RaAl2Br6 (space group R3), on the lattice of RaGa2Br6
functional: r²SCAN+D3(BJ)
remark: without LO-TO splitting
highest zone-center phonon: 464 cm⁻¹

α-AgGaO2
functional: LDA
remark: without LO-TO splitting
highest zone-center phonon: 675 cm⁻¹
experimental value: highest zone-centre phonon = 674 cm⁻¹ (3-layer polytype, powder, Raman)

Y2S3 (space group C2/c)
functional: GGA-PBEsol
remark: without LO-TO splitting
highest zone-center phonon: 318 cm⁻¹

SrAlF6 (space group Fm-3m), fixed CaAlF6 cell
functional: r²SCAN
remark: without LO-TO splitting
highest zone-center phonon: 704 cm⁻¹